Simulation summary

Crystal & Symmetry & System & Functional & Remark & Result & experimental value \\
\hline
K4Nb3SbO12 & R3m & - & DFT-r2SCAN & - & static relative permittivity 36.3 & - \\
MgCuAl & Pnma & - & DFT (LDA) & - & D_calc 4.12 g cm⁻³; DOS at the Fermi level 0.33 per eV per atom & - \\
TiRhP & Pnma & - & DFT-PBEsol & - & net magnetic moment μ 0.00 μB per atom & - \\
AuVO3 & C2/m & - & DFT-r2SCAN & - & optical dielectric constant 6.50 & - \\
NbTe4 & P4/mcc & wavelength: 633, thickness: 10 & DFT-r2SCAN & - & lowest of the three principal plasma energies 1.91 eV; width of the transparency window above the lowest plasmon 0.06 eV; reflectance R at λ = 633 nm 43 %; −ε′/ε″ (633 nm) 0.00; lightness index L* 72; colour coordinate a* -1 & - \\
Ra2PdPt & P-3m1 & - & DFT-r2SCAN & - & V/N 32.8 Å^3/atom & - \\
Y2AlGe2 & Immm & - & DFT-r2SCAN & - & root-mean-square Fermi speed ⟨v_F²⟩^(1/2) 5.57 10⁵ m/s & - \\
NdReOsB2 & Fdd2 & - & DFT-r2SCAN & - & formation energy per atom -0.36 eV/atom & - \\
RbHSe & P63mc & - & DFT-r2SCAN & - & V/N 31.2 Å^3/atom & - \\
CsRb2I6Br & Cm & - & r2SCAN, of the electrons alone, at long wavelengths & - & optical anisotropy Δn 0.799; refractive index (RI) 2.020 & - \\
L12 zirconium trialuminide & - & - & DFT (LDA) & - & formation energy per atom -0.49 eV/atom & ZrAl3 (I4/mmm): formation enthalpy = -196 kJ/mol (Knudsen effusion) \\
K3BF6 & Fm-3m & - & DFT-r2SCAN & without LO-TO splitting & highest optical phonon frequency at Γ 612 cm^-1 & - \\
AuSbTe3 & R3m & - & optB86b-vdW & - & D_calc 8.26 g cm⁻³; ΔE vs. competing phases 41 meV per atom; DOS at the Fermi level 0.64 per eV per atom & - \\
Cs3GeI3Br2 & Amm2 & temperature: 400 & PET-MAD, by classical dynamics & - & mean linear thermal expansion coefficient from 300 to 400 K by molecular dynamics with a universal interatomic potential 51.1 ppm/°C & - \\
KZn4As3 & R-3m & - & DFT-r2SCAN & - & D_calc 5.00 g cm⁻³ & - \\
skutterudite CeRu4P12 & - & spin-unpolarized & DFT-r2SCAN & - & calculated minimum vertical gap between the valence and conduction bands 0.32 eV & CeRu4P12 (filled skutterudite, Im-3): band gap = 0.09 eV (resistivity) \\
silver(I) tungstate & P1 & - & DFT-r2SCAN & - & V/N 14.9 Å^3/atom & - \\
NiCr2Se3S & Cm & - & DFT-r2SCAN & - & effective mass of electrons 1.35 m₀ & - \\
Cu3Al & P6_3/mmc & - & DFT-PBEsol & - & line resistivity at 8 nm linewidth and 300 K (square cross-section) 11.6 μΩ cm & - \\
barium metaphosphate & P1 & - & DFT-r2SCAN & - & V/N 15.2 Å^3/atom & BaP2O6 (P212121): volume = 13.95 Å³/atom (293 K, diffraction) \\
SrPt3B & P4mm & - & DFT-r2SCAN & - & formation energy per atom -0.69 eV/atom & - \\
SnNbS2 & P63/mmc & - & DFT-r2SCAN & - & lowest of the three principal plasma energies 2.07 eV; flat-surface solar absorptance 50 %; −ε′/ε″ (633 nm) 0.00; reflectance R at λ = 633 nm 45 %; luminous transmittance in daylight (10 nm film) 44 % & - \\
PdPt2In6 & P-3m1 & - & DFT-r2SCAN & - & formation energy per atom -0.56 eV/atom & - \\
TcSiP & C2/m & - & DFT-r2SCAN & - & formation energy per atom -0.56 eV/atom & - \\